Computed values

* HfO4Sn in P2/c, temperature: 300: HSE06 c-axis κl at room temperature obtained by solving the BTE at the HSE06 level 18.44 W/mK
* AlAs4CuSi2 in I-42m, temperature: 300: HSE06 c-axis κl at room temperature obtained by solving the BTE at the HSE06 level 24.25 W/mK
* potassium tantalum oxide in Pm-3m, temperature: 300: HSE06 c-axis κl at room temperature obtained by solving the BTE at the HSE06 level 6.57 W/mK [experiment: thermal conductivity 13.1 W/(m K) (300 K)]